Relaxed structures from a DFT study of interstitial W in BaTiO3 (R3m)

They can include metastable forms and reference structures, such as a clean host or a free molecule. Learned potentials proposed many of the starting structures, and made any amorphous part.

A periodic cell (Ba12O36Ti12W, charge +3, net moment 1 μB), relaxed in HSE06 with forces of up to 0.13 eV/Å left:
61
Lattice="-5.6797 6.5584 -4.6628 2.8399 8.198 4.6628 5.6797 6.5584 -4.6628" pbc="T T T"
Ba 0.037 13.101 -9.275
O 1.255 12.296 -6.956
O -0.061 14.691 -6.891
O -2.915 9.788 -6.845
O 1.519 17.231 -6.799
Ti -0.124 13.181 -5.878
Ba 2.378 11.248 -5.024
O -2.888 6.483 -4.574
Ba -0.036 6.542 -4.63
O -1.41 13.927 -4.585
O 1.403 13.927 -4.58
Ba 0.01 16.416 -4.638
O -1.473 8.96 -4.534
O 1.3 8.96 -4.523
O 4.235 9.016 -4.508
O -0.12 11.349 -4.527
O 2.868 16.302 -4.539
O 2.784 6.473 -4.45
O 4.177 13.758 -4.411
Ti -0.155 9.749 -3.598
Ti 5.588 9.711 -3.556
Ti 2.689 14.755 -3.542
Ti 2.901 4.962 -3.384
Ti 4.077 12.204 -3.175
Ba -0.067 3.238 -2.255
Ba -2.913 8.134 -2.32
Ba 2.722 8.172 -2.303
Ba -0.034 13.079 -2.338
O 1.37 15.6 -2.262
Ba 2.767 17.981 -2.341
O -1.483 5.696 -2.201
O 4.155 5.74 -2.175
O -1.398 10.573 -2.197
O 4.298 10.562 -2.195
O 1.52 10.681 -2.163
O -2.706 13.033 -2.173
O 2.722 13.176 -2.218
O 4.305 15.514 -2.176
O -1.391 15.58 -2.222
O 5.616 17.895 -2.246
O 1.282 5.683 -2.141
O -0.086 8.098 -2.147
Ba 6.183 13.294 -1.948
Ti -0.127 6.484 -1.257
Ti -0.057 16.374 -1.265
Ti -2.727 11.358 -1.24
Ti 5.609 16.346 -1.244
W 2.793 11.444 -1.045
O 4.142 12.245 0.026
O 1.322 2.469 0.13
Ba 2.746 4.897 0.071
Ba -0.035 9.725 0.087
O 2.843 9.787 0.133
O -1.403 12.238 0.119
O 1.349 12.275 0.125
O 1.504 7.397 0.218
O -0.181 4.926 0.271
O 6.999 12.31 0.263
Ti -0.07 13.1 1.026
Ti 2.869 8.189 1.097
O 1.43 9.05 2.51

A periodic cell (Ba12O36Ti12W, charge +2), relaxed in HSE06 with forces of up to 0.11 eV/Å left:
61
Lattice="-5.6797 6.5584 -4.6628 2.8399 8.198 4.6628 5.6797 6.5584 -4.6628" pbc="T T T"
O 2.877 9.779 -6.852
Ba 0.035 9.863 -6.94
O -2.809 9.813 -6.849
O 1.4 12.317 -6.766
O 1.428 17.286 -6.829
Ti 2.722 8.231 -5.828
Ti 0.009 13.112 -5.706
Ba 2.78 11.449 -4.65
Ba -0.022 6.548 -4.633
O 1.388 9.059 -4.552
O 4.124 13.966 -4.595
O -2.704 6.496 -4.494
O 2.763 6.648 -4.525
O -1.396 9.024 -4.521
O 4.293 9.018 -4.518
O -4.251 9.088 -4.487
O -0.046 11.408 -4.473
O 1.384 14.011 -4.468
O 2.816 16.387 -4.545
O 1.493 18.794 -4.501
Ba -5.172 6.763 -4.265
Ti 5.631 9.746 -3.505
Ti -0.045 9.823 -3.55
Ti 2.711 14.805 -3.546
W 2.826 4.914 -3.366
Ba 5.236 12.898 -2.669
O 4.169 5.716 -2.298
Ba 2.815 8.215 -2.275
Ba -0.017 3.198 -2.206
O -1.377 5.706 -2.205
O 1.38 5.74 -2.192
O -0.027 8.14 -2.2
Ba -2.804 8.191 -2.246
O 5.659 8.3 -2.223
O 1.373 10.626 -2.158
O -1.491 10.686 -2.182
O 4.129 10.652 -2.158
O 2.729 13.036 -2.169
Ba -0.073 13.118 -2.246
O 1.452 15.608 -2.212
O 4.289 15.604 -2.192
O -1.314 15.617 -2.107
Ti -0.052 6.516 -1.256
Ti -2.888 11.362 -1.176
Ti 2.685 11.424 -1.22
Ti 0.064 16.407 -1.218
Ti 6.942 13.865 -0.847
Ba 5.599 9.825 0.026
O -0.048 4.868 0.08
Ba 2.776 4.892 0.11
Ba -0.059 9.781 0.055
O 1.409 7.374 0.166
O 4.167 7.358 0.179
O 2.783 9.773 0.211
O 1.45 12.245 0.169
O -1.31 12.326 0.195
O 4.384 12.352 0.182
Ti 2.75 8.156 1.111
Ti 0.086 13.03 1.139
O 2.712 6.614 2.627
O 1.382 8.875 2.604

A periodic cell (Ba12O36Ti12W, charge +6), relaxed in DD-RSH-CAM with forces of up to 0.23 eV/Å left:
61
Lattice="-5.6797 6.5584 -4.6628 2.8399 8.198 4.6628 5.6797 6.5584 -4.6628" pbc="T T T"
O -1.322 12.399 -6.998
O 0.059 14.8 -6.987
O -2.737 9.901 -6.929
O 1.419 12.378 -6.935
O 2.7 9.718 -6.702
Ti 0.014 13.287 -6.081
W 2.916 8.154 -5.734
Ti -0.028 8.813 -5.458
O 0.037 10.628 -4.857
O 1.543 18.85 -4.879
Ba -2.705 11.472 -4.713
O -1.307 13.895 -4.654
Ba 0.09 16.441 -4.656
O -2.831 6.53 -4.625
O 4.141 8.964 -4.614
Ba 2.795 11.511 -4.647
O 2.926 16.31 -4.568
O 1.513 14 -4.479
O 4.318 13.95 -4.478
O 1.392 8.642 -4.355
O -1.341 8.676 -4.333
Ti 2.865 14.838 -3.58
Ti 5.889 10 -3.512
Ti 2.695 4.928 -3.405
Ti 0.047 9.839 -3.041
Ba 2.839 18.429 -2.913
O -4.176 10.694 -2.404
O -2.724 13.155 -2.362
Ba -0.012 3.294 -2.31
O 1.503 5.705 -2.331
Ba -2.831 8.222 -2.263
Ba 2.876 8.176 -2.272
O -1.329 10.713 -2.301
O 4.304 10.661 -2.26
Ba 5.696 13.124 -2.299
Ba 0.118 13.17 -2.296
O -1.263 15.629 -2.273
O 1.459 10.659 -2.234
O -1.348 5.834 -2.147
O 2.876 13.004 -2.124
O 0.03 8.225 -2.038
O 4.106 15.775 -1.982
O 1.606 15.913 -2.028
Ti -2.824 11.695 -1.348
Ti 3.027 11.425 -1.247
Ti -0.09 16.443 -1.235
Ti -0.121 6.618 -1.062
O -1.351 12.393 -0.056
O 1.426 2.511 0.012
O 5.716 14.709 0.007
O 0.02 4.891 0.071
O 1.56 7.354 0.092
O 2.908 9.765 0.087
Ba 0.057 9.912 0.149
O 4.339 12.239 0.112
Ba 2.83 14.379 0.17
O 1.321 12.308 0.269
Ti 2.969 8.119 0.923
Ti -0.019 13.252 1.035
O 1.276 9.053 2.459
Ba 2.889 8.278 4.583

A periodic cell (Ba12O36Ti12W, charge +5, net moment 1 μB), relaxed in DD-RSH-CAM:
61
Lattice="-5.6797 6.5584 -4.6628 2.8399 8.198 4.6628 5.6797 6.5584 -4.6628" pbc="T T T"
Ba -0.014 13.083 -9.211
O 1.383 12.224 -7.045
O -2.917 9.768 -6.796
O 1.534 17.263 -6.764
Ti -0.239 13.199 -5.695
Ba 2.327 11.223 -4.945
O 1.27 8.969 -4.561
O -0.148 11.406 -4.558
O 4.214 13.804 -4.569
O 1.383 13.915 -4.577
O -1.411 13.953 -4.564
O 2.858 16.306 -4.552
O -1.485 8.957 -4.542
O 4.252 9.003 -4.483
O 2.798 6.485 -4.414
O 1.304 18.882 -4.316
Ti -0.191 9.713 -3.604
Ti -3.043 4.982 -3.542
Ti 5.584 9.618 -3.496
Ti 4.288 12.314 -3.468
Ti 2.612 14.793 -3.503
Ti 2.889 5.003 -3.307
O -1.44 5.684 -2.282
Ba -2.937 8.109 -2.285
Ba 2.705 8.191 -2.29
O 4.27 10.779 -2.274
O 2.912 13.035 -2.323
Ba -0.039 13.061 -2.284
O 1.415 15.522 -2.301
Ba 2.744 17.988 -2.318
Ba -0.079 3.246 -2.211
O 1.322 5.698 -2.179
O -0.073 8.12 -2.24
O 5.598 8.177 -2.197
O -1.419 10.576 -2.21
O 1.549 10.701 -2.186
O -2.743 13.121 -2.219
O 4.324 15.502 -2.198
O -1.393 15.601 -2.221
O 5.652 17.877 -2.239
O 4.168 5.77 -2.131
Ba 6.108 13.228 -1.772
Ti -0.119 6.498 -1.369
Ti 5.59 16.348 -1.255
Ti -2.709 11.275 -1.177
Ti -0.14 16.398 -1.204
W 2.755 11.415 -0.976
O 2.871 9.894 0.018
O 1.459 12.242 -0.005
O 4.144 12.253 0.019
Ba 2.811 14.734 -0.008
O 1.323 2.415 0.142
Ba 2.7 4.879 0.112
Ba -0.047 9.681 0.093
Ba 5.664 9.894 0.062
O -1.39 12.218 0.079
O -0.037 14.649 0.065
O -0.105 4.891 0.164
O 1.529 7.425 0.224
Ti 2.781 8.047 1.307
O 1.453 9.006 2.482

A periodic cell (Ba12O36Ti12W, charge +4), relaxed in DD-RSH-CAM with forces of up to 0.20 eV/Å left:
61
Lattice="-5.6797 6.5584 -4.6628 2.8399 8.198 4.6628 5.6797 6.5584 -4.6628" pbc="T T T"
O 2.925 9.712 -6.868
Ba 0.115 9.847 -6.902
O -2.877 9.837 -6.85
O -1.451 12.303 -6.824
O 1.347 12.371 -6.761
O -0.058 14.702 -6.78
O 1.387 17.236 -6.758
Ti 0.126 13.197 -5.727
Ba 2.792 11.439 -4.702
O 4.197 13.909 -4.728
Ba 0.042 6.552 -4.65
O -1.386 9.057 -4.562
O 1.386 9.058 -4.564
O -2.733 6.545 -4.542
O -4.259 9.015 -4.457
O 4.322 9.006 -4.52
Ba -2.904 11.456 -4.483
O -0.032 11.455 -4.51
O 1.356 13.985 -4.505
O 2.817 16.345 -4.498
Ba -5.342 6.663 -4.409
O 2.91 6.734 -4.341
O 1.651 18.843 -4.309
Ti -0.027 9.838 -3.618
Ti 5.624 9.775 -3.544
Ti 2.682 14.873 -3.458
W 2.907 4.955 -3.143
Ba 5.301 12.96 -2.829
O -1.375 5.708 -2.258
O -0.021 8.14 -2.275
Ba -2.835 8.222 -2.271
O 2.745 13.046 -2.256
Ba -0.097 13.111 -2.281
Ba -0.032 3.205 -2.2
O 1.375 5.677 -2.24
Ba 2.819 8.261 -2.226
O 1.359 10.646 -2.21
O -1.529 10.712 -2.176
O 4.127 10.657 -2.185
O 4.25 15.541 -2.199
O 1.42 15.594 -2.242
O -1.339 15.631 -2.072
Ti -0.129 6.631 -1.303
Ti 2.666 11.458 -1.338
Ti -2.903 11.374 -1.165
Ti 5.622 16.402 -1.174
Ti 0.012 16.353 -1.141
Ti 6.532 13.588 -0.699
O 4.839 12.6 -0.102
Ba -0.06 9.814 0.028
O -0.03 4.763 0.096
O 1.39 7.374 0.109
Ba 5.558 9.868 0.056
O 1.53 12.3 0.116
O -1.229 12.34 0.195
O 4.112 7.367 0.279
O 2.75 9.773 0.258
Ti 2.71 8.153 1.119
Ti 0.16 13.07 1.058
O 2.533 6.542 2.733
O 1.252 8.728 2.713

A periodic cell (Ba12O36Ti12W, charge +3, net moment 1 μB), relaxed in DD-RSH-CAM with forces of up to 0.19 eV/Å left:
61
Lattice="-5.6797 6.5584 -4.6628 2.8399 8.198 4.6628 5.6797 6.5584 -4.6628" pbc="T T T"
O 2.774 9.7 -6.897
O 1.215 12.316 -6.925
O -2.915 9.78 -6.837
O 1.552 17.242 -6.783
Ti -0.137 13.187 -5.905
Ba 2.375 11.257 -5.012
Ba 0.019 16.432 -4.655
Ba -5.63 6.537 -4.616
O -2.892 6.466 -4.565
O -1.406 13.935 -4.575
O 1.395 13.943 -4.584
O 2.775 6.469 -4.451
O -1.489 8.95 -4.542
O 1.286 8.97 -4.518
O 4.224 9.013 -4.511
O -0.128 11.335 -4.524
O 2.881 16.292 -4.532
O 4.173 13.749 -4.414
Ti -0.175 9.744 -3.608
Ti 5.569 9.698 -3.561
Ti 2.681 14.754 -3.546
Ti 2.888 4.98 -3.386
Ti 4.094 12.212 -3.177
Ba 2.765 17.986 -2.351
Ba -0.061 3.227 -2.257
Ba -2.927 8.138 -2.323
Ba 2.711 8.179 -2.301
Ba -0.02 13.083 -2.342
O 1.368 15.602 -2.273
O -1.499 5.688 -2.212
O 4.134 5.756 -2.169
O 5.602 8.143 -2.238
O -1.38 10.558 -2.199
O 4.314 10.58 -2.207
O 1.534 10.689 -2.151
O -2.691 13.011 -2.156
O 2.741 13.178 -2.24
O 4.314 15.519 -2.178
O -1.391 15.575 -2.217
O 1.265 5.682 -2.141
O -0.102 8.071 -2.146
Ba 6.208 13.283 -1.949
Ti -0.148 6.469 -1.267
Ti -0.051 16.387 -1.276
Ti -2.69 11.345 -1.237
Ti 5.614 16.348 -1.246
W 2.801 11.448 -1.045
O 4.14 12.253 0.028
Ba 2.805 14.744 0.006
O 1.303 2.468 0.133
Ba 2.732 4.901 0.069
Ba -0.014 9.711 0.087
O 2.862 9.781 0.138
O -1.401 12.229 0.128
O 1.345 12.278 0.131
O 1.531 7.403 0.242
O -0.192 4.918 0.269
O 6.976 12.331 0.282
Ti -0.048 13.09 1.019
Ti 2.909 8.193 1.09
O 1.416 9.049 2.526

A periodic cell (Ba12O36Ti12W, charge +2), relaxed in DD-RSH-CAM with forces of up to 0.15 eV/Å left:
61
Lattice="-5.6797 6.5584 -4.6628 2.8399 8.198 4.6628 5.6797 6.5584 -4.6628" pbc="T T T"
O 2.884 9.775 -6.851
Ba 0.039 9.88 -6.949
O -2.796 9.806 -6.834
O 1.404 12.32 -6.768
O 1.428 17.279 -6.832
Ti 2.717 8.238 -5.836
Ti -0.004 13.12 -5.711
Ba 2.78 11.455 -4.656
Ba -0.018 6.543 -4.633
O 1.39 9.053 -4.556
O 4.118 13.975 -4.577
O 2.809 16.392 -4.551
O -2.693 6.486 -4.485
O 2.771 6.645 -4.548
O -1.386 9.022 -4.515
O 4.296 9.027 -4.521
O -4.262 9.097 -4.484
O -0.046 11.4 -4.465
O 1.383 14.021 -4.459
O 1.495 18.801 -4.522
Ba -5.149 6.76 -4.261
Ti -0.037 9.827 -3.553
Ti 2.705 14.815 -3.553
Ti 5.632 9.752 -3.515
W 2.822 4.907 -3.369
Ba 5.228 12.899 -2.658
O 4.156 5.713 -2.305
Ba 2.817 8.214 -2.286
Ba -0.009 3.194 -2.214
O -1.371 5.699 -2.2
O 1.377 5.744 -2.179
O -0.026 8.133 -2.197
Ba -2.793 8.18 -2.244
O 5.655 8.314 -2.235
O 1.37 10.626 -2.162
O -1.502 10.688 -2.183
O 2.724 13.028 -2.162
Ba -0.076 13.126 -2.239
O 1.464 15.616 -2.216
O 4.289 15.617 -2.196
O 4.115 10.658 -2.147
O -1.294 15.622 -2.089
Ti -0.043 6.511 -1.262
Ti -2.898 11.355 -1.186
Ti 2.675 11.426 -1.222
Ti 0.091 16.411 -1.222
Ti 6.957 13.87 -0.841
Ba -0.059 9.786 0.048
Ba 5.581 9.831 0.023
O -0.049 4.873 0.085
Ba 2.776 4.882 0.105
O 1.398 7.366 0.166
O 4.154 7.355 0.187
O 2.77 9.753 0.216
O 1.452 12.236 0.168
O -1.293 12.329 0.203
O 4.377 12.346 0.202
Ti 2.733 8.146 1.102
Ti 0.098 13.026 1.145
O 2.701 6.608 2.627
O 1.375 8.865 2.606

A periodic cell (Ba12O36Ti12W, charge +6), relaxed in HSE06 with forces of up to 0.15 eV/Å left:
61
Lattice="-5.6797 6.5584 -4.6628 2.8399 8.198 4.6628 5.6797 6.5584 -4.6628" pbc="T T T"
O -2.852 9.798 -6.96
O -1.42 12.215 -6.927
O 1.376 12.246 -6.904
O 0.016 14.641 -6.872
O 1.51 17.125 -6.913
Ti 2.957 8.263 -5.854
Ti 0.118 13.085 -5.865
Ba 2.889 11.422 -4.676
Ba 0.08 16.386 -4.671
Ba 2.782 21.192 -4.656
O -2.949 6.472 -4.599
O -4.291 8.897 -4.605
O -1.424 9.084 -4.56
O 1.341 9.115 -4.594
Ba -2.776 11.382 -4.605
O -0.028 11.487 -4.567
O 4.248 13.882 -4.612
Ba -0.353 6.749 -4.54
O 4.241 8.918 -4.533
O 1.499 13.871 -4.54
O 2.877 16.301 -4.511
O 2.466 6.702 -4.335
Ti -0.01 9.866 -3.677
Ti 5.788 9.64 -3.618
Ti 2.902 14.669 -3.612
Ti -2.845 4.956 -3.49
Ti 2.85 4.881 -3.099
Ba 6.002 12.77 -2.869
O -1.5 5.688 -2.356
O -2.795 13.079 -2.361
Ba -0.047 3.26 -2.264
O 0.008 8.138 -2.256
Ba -2.85 8.169 -2.323
Ba 2.878 8.216 -2.26
Ba 0.014 13.106 -2.32
O -1.436 15.561 -2.298
Ba 2.887 17.945 -2.305
O 5.637 17.934 -2.268
O -1.371 10.629 -2.201
O 1.479 10.758 -2.215
O 1.328 15.576 -2.201
O 1.395 5.693 -2.149
O 4.18 10.75 -2.072
O 3.051 13.126 -2.056
O 4.383 15.257 -2.047
Ti 0.057 6.66 -1.293
Ti -0.081 16.271 -1.283
Ti -2.646 11.337 -1.239
W 2.762 11.417 -1.108
Ti 4.79 13.737 -0.852
O 6.374 12.725 -0.201
O 1.456 7.412 -0.032
O 1.295 12.276 0.007
O -0.008 4.646 0.054
O 4.228 7.439 0.082
Ba 0.001 9.779 0.105
O 2.825 9.984 0.073
O -1.605 12.234 0.058
O 3.937 12.498 0.214
Ti 2.95 8.031 1.174
O 1.352 8.968 2.515

A periodic cell (Ba12O36Ti12W, charge +2, atomic moments summing to 1.8 μB), relaxed in r2SCAN with forces of up to 0.63 eV/Å left:
61
Lattice="-5.6797 6.5584 -4.6628 2.8399 8.198 4.6628 5.6797 6.5584 -4.6628" pbc="T T T"
O -2.824 9.83 -6.868
Ba 0.026 9.85 -6.92
O 2.865 9.807 -6.87
O 1.39 12.313 -6.757
O -0.018 14.781 -6.832
O 1.401 17.259 -6.849
Ti -2.8 8.213 -5.836
Ti 2.737 8.236 -5.779
Ti 0.04 13.119 -5.665
Ba -0.025 6.553 -4.622
O -1.402 9.038 -4.556
O 1.391 9.067 -4.568
Ba 2.786 11.444 -4.616
O 4.141 13.951 -4.625
O 2.809 16.375 -4.566
O -2.714 6.517 -4.515
O 2.752 6.643 -4.524
O 4.285 8.987 -4.521
O -4.237 9.082 -4.491
Ba -2.891 11.467 -4.538
O -0.048 11.476 -4.521
O -1.489 13.918 -4.501
O 1.352 13.96 -4.512
O 1.479 18.789 -4.502
Ba -5.187 6.764 -4.252
Ti -0.049 9.813 -3.489
Ti 5.645 9.773 -3.468
Ti 2.746 14.794 -3.475
W 2.825 4.916 -3.373
Ba 5.252 12.897 -2.646
O 4.199 5.724 -2.277
Ba -0.015 3.206 -2.2
O -1.39 5.711 -2.221
O 1.397 5.74 -2.209
Ba -2.808 8.193 -2.244
O -0.023 8.176 -2.237
Ba 2.82 8.21 -2.244
O 1.374 10.633 -2.185
O 4.155 10.624 -2.187
O -1.469 10.674 -2.208
Ba -0.07 13.12 -2.216
O 2.728 13.054 -2.203
O 1.432 15.598 -2.235
O 4.267 15.58 -2.219
O -1.362 15.603 -2.145
Ti -0.047 6.518 -1.218
Ti 2.703 11.421 -1.186
Ti -2.874 11.362 -1.136
Ti 6.946 13.877 -0.883
O -0.049 4.861 0.054
O 1.408 7.374 0.149
Ba -0.049 9.785 0.084
Ba 5.616 9.83 0.059
O 1.448 12.249 0.149
O 2.791 9.797 0.177
O -1.353 12.317 0.175
O 4.354 12.345 0.167
Ti 2.776 8.18 1.147
Ti 0.073 13.026 1.172
O 2.706 6.607 2.594
O 1.398 8.897 2.567

A periodic cell (Ba12O36Ti12W, charge +5, net moment 1 μB), relaxed in DD-RSH-CAM with forces of up to 0.22 eV/Å left:
61
Lattice="-5.6797 6.5584 -4.6628 2.8399 8.198 4.6628 5.6797 6.5584 -4.6628" pbc="T T T"
Ba 0.064 13.043 -9.219
O 0.043 14.796 -6.895
O -1.367 12.424 -6.83
O 1.38 12.356 -6.825
Ba -0.41 10.113 -6.526
Ti 0.078 13.241 -5.928
W 2.919 8.158 -5.652
Ba 0.014 6.582 -4.658
O 2.831 6.617 -4.668
O 1.513 8.955 -4.661
O 4.208 8.996 -4.665
Ba 2.832 11.45 -4.637
O 4.271 13.921 -4.551
Ba 0.131 16.373 -4.588
O -2.849 6.538 -4.534
O -4.294 9.041 -4.527
O -1.305 13.944 -4.49
O 1.512 13.959 -4.532
O 2.922 16.405 -4.498
O -1.364 9.051 -4.423
O 0.044 11.373 -4.399
Ti -2.662 4.985 -3.505
Ti 5.896 9.921 -3.487
Ti 2.921 14.529 -3.542
Ti 4.234 17.208 -3.47
Ti -0.113 9.887 -3.396
O 2.768 3.322 -2.275
O 1.398 5.729 -2.265
Ba 2.936 8.149 -2.283
Ba -2.773 8.193 -2.259
O -4.18 10.677 -2.263
Ba 0.117 13.055 -2.268
O 2.93 13.126 -2.252
Ba 5.773 13.126 -2.347
O 4.293 15.679 -2.308
O 5.579 17.968 -2.294
O -1.391 5.693 -2.243
O 0.074 8.073 -2.216
O -1.361 10.639 -2.16
O 1.621 10.66 -2.204
O 4.336 10.694 -2.248
O -2.745 13.057 -2.178
O -1.401 15.548 -2.161
O 1.329 15.656 -2.114
Ti 0.059 6.449 -1.285
Ti 3.035 11.418 -1.274
Ti -2.816 11.534 -1.247
Ti -0.041 16.248 -1.163
Ba 0.532 9.553 -0.233
Ba 2.845 4.964 0.028
O 0.052 4.871 0.089
O 1.64 7.34 0.148
O 3.02 9.778 0.109
O 4.313 12.332 0.079
O 7.065 12.336 0.119
O -1.427 12.22 0.17
O 1.377 12.35 0.157
Ti 3.07 8.142 1.092
Ti 5.631 12.932 1.149
Ba 2.884 11.42 2.346
O 1.323 9.094 2.483

A periodic cell (Ba12O36Ti12W, charge +5, atomic moments summing to 0.9 μB), relaxed in r2SCAN:
61
Lattice="-5.6797 6.5584 -4.6628 2.8399 8.198 4.6628 5.6797 6.5584 -4.6628" pbc="T T T"
Ba 0.075 13.056 -9.218
O -1.396 12.381 -6.871
O 0.041 14.767 -6.888
O 1.492 17.223 -6.913
O 1.409 12.311 -6.85
Ba -0.377 10.065 -6.542
Ti 0.081 13.178 -5.888
W 2.934 8.159 -5.666
O 2.857 6.607 -4.66
O 1.524 8.965 -4.658
Ba 0.029 6.566 -4.618
O 4.244 8.991 -4.644
Ba -2.816 11.491 -4.606
Ba 2.859 11.458 -4.612
O 4.28 13.942 -4.552
Ba 0.102 16.376 -4.584
O 1.435 18.868 -4.572
O -2.825 6.54 -4.539
O -4.272 9.021 -4.532
O -1.337 13.929 -4.505
O 1.484 13.946 -4.539
O 2.91 16.427 -4.51
O -1.383 9.024 -4.445
O 0.045 11.427 -4.439
Ti -2.643 4.987 -3.468
Ti 5.86 9.879 -3.462
Ti 2.885 14.552 -3.497
Ti 4.248 17.222 -3.489
Ti -0.083 9.889 -3.387
O 2.782 3.303 -2.259
O 1.436 5.719 -2.269
Ba 2.943 8.155 -2.266
Ba 5.739 13.119 -2.325
O 4.308 15.684 -2.296
O 5.611 17.971 -2.292
O -1.384 5.695 -2.236
O 0.083 8.088 -2.249
Ba -2.764 8.184 -2.234
O -1.354 10.638 -2.164
O 1.586 10.653 -2.247
O 4.33 10.681 -2.246
O -2.773 13.092 -2.205
Ba 0.093 13.06 -2.237
O 2.918 13.133 -2.239
O -1.392 15.541 -2.186
O 1.384 15.629 -2.162
Ti 0.108 6.474 -1.205
Ti 3.003 11.411 -1.211
Ti -2.863 11.547 -1.209
Ti -0.007 16.257 -1.142
Ba 0.508 9.565 -0.226
O 0.041 4.867 0.09
O 1.566 7.3 0.108
O 3.014 9.8 0.097
O 1.414 12.314 0.136
O 4.329 12.332 0.071
O -1.404 12.236 0.154
Ti 3.036 8.127 1.14
Ti 5.661 12.966 1.198
Ba 2.898 11.433 2.36
O 1.358 9.07 2.451

A periodic cell (Ba12O36Ti12W, charge +5, atomic moments summing to 0.9 μB), relaxed in r2SCAN with forces of up to 0.14 eV/Å left:
61
Lattice="-5.6797 6.5584 -4.6628 2.8399 8.198 4.6628 5.6797 6.5584 -4.6628" pbc="T T T"
Ba 0.386 13.25 -8.81
O 2.831 9.764 -6.886
Ba -0.031 9.858 -6.914
O -0.031 14.707 -6.786
O 1.406 17.213 -6.849
O 1.378 12.278 -6.736
Ti 2.662 8.263 -5.769
Ti -2.921 8.062 -5.716
Ti 0.076 13.158 -5.641
O 4.199 13.887 -4.681
Ba -0.054 6.511 -4.596
O -2.767 6.557 -4.563
O 4.265 8.93 -4.561
O -1.406 9.029 -4.562
O 1.41 8.961 -4.604
Ba 2.746 11.434 -4.615
O -4.234 9.014 -4.547
O -0.059 11.427 -4.507
O -1.488 13.895 -4.541
O 1.348 13.934 -4.505
O 2.776 16.39 -4.55
Ti -0.147 9.835 -3.49
Ti 5.575 9.797 -3.534
W 2.749 4.851 -3.324
Ti 2.683 14.794 -3.317
Ba 5.198 12.85 -2.589
O 2.843 3.303 -2.313
O 1.439 5.677 -2.32
O 4.151 5.679 -2.32
O -0.024 8.12 -2.258
Ba 2.809 8.166 -2.295
O 4.21 15.528 -2.252
Ba -0.06 3.163 -2.235
O -1.404 5.674 -2.245
Ba -2.862 8.167 -2.221
O -1.479 10.612 -2.211
O 1.369 10.608 -2.204
O 4.141 10.578 -2.247
Ba -0.109 13.077 -2.216
O 2.693 13.079 -2.237
O -1.379 15.587 -2.168
O 1.404 15.588 -2.247
Ti -0.189 6.613 -1.175
Ti 2.668 11.359 -1.193
Ti 7.126 13.953 -1.16
Ti -2.9 11.264 -1.125
Ba 5.597 9.81 0.043
O 7.081 12.394 0.038
O 5.734 14.662 0.015
O -0.042 4.779 0.067
Ba 2.762 4.89 0.123
O 1.407 7.332 0.081
Ba -0.074 9.755 0.081
O 2.788 9.794 0.093
O 1.401 12.233 0.122
O 4.335 12.317 0.116
O -1.374 12.313 0.179
Ti 2.786 8.155 1.016
Ti 0.049 12.954 1.188
O 1.374 8.913 2.436
O 2.764 6.557 2.484

A periodic cell (Ba12O36Ti12W, charge +3, atomic moments summing to 0.9 μB), relaxed in r2SCAN with forces of up to 0.11 eV/Å left:
61
Lattice="-5.6797 6.5584 -4.6628 2.8399 8.198 4.6628 5.6797 6.5584 -4.6628" pbc="T T T"
O -2.854 9.806 -6.881
Ba -0.006 9.845 -6.933
O 2.845 9.763 -6.89
O 1.396 17.214 -6.863
O 1.376 12.284 -6.777
O -0.042 14.713 -6.818
Ti 2.712 8.212 -5.793
Ti 0.064 13.116 -5.661
O 4.174 13.901 -4.684
O 2.733 6.599 -4.55
O -1.405 9.023 -4.571
O 1.373 9.035 -4.603
Ba 2.76 11.424 -4.642
O 2.803 16.344 -4.57
O -2.738 6.506 -4.54
O 4.267 8.941 -4.548
O -4.248 9.039 -4.519
O -0.073 11.47 -4.549
O 1.346 13.927 -4.529
O 1.441 18.775 -4.546
Ba -5.23 6.722 -4.254
Ti -0.079 9.771 -3.514
Ti 5.61 9.768 -3.523
W 2.779 4.88 -3.362
Ti 2.723 14.814 -3.426
Ba 5.229 12.866 -2.669
O 4.162 5.689 -2.326
O -0.037 8.167 -2.282
Ba 2.805 8.173 -2.267
O 4.227 15.534 -2.254
O 1.422 15.564 -2.271
Ba -0.05 3.182 -2.241
O -1.404 5.68 -2.248
O 1.367 5.707 -2.227
Ba -2.832 8.17 -2.242
O 1.365 10.613 -2.215
O 4.142 10.588 -2.22
O -1.491 10.656 -2.225
O 2.717 13.038 -2.234
Ba -0.093 13.088 -2.237
O -1.375 15.585 -2.159
Ti -0.105 6.533 -1.239
Ti -2.902 11.332 -1.166
Ti 2.679 11.384 -1.211
Ti -0.024 16.379 -1.171
Ti 6.939 13.859 -0.904
Ba 5.591 9.802 0.037
Ba 2.787 14.71 0.029
O -0.063 4.788 0.053
Ba 2.774 4.889 0.101
O 1.391 7.343 0.116
Ba -0.069 9.76 0.057
O 2.772 9.778 0.147
O 1.424 12.226 0.116
O 4.35 12.324 0.134
O 4.166 7.336 0.152
O -1.369 12.294 0.16
Ti 2.75 8.141 1.106
Ti 0.05 12.995 1.146
O 1.361 8.851 2.542
O 2.686 6.583 2.573
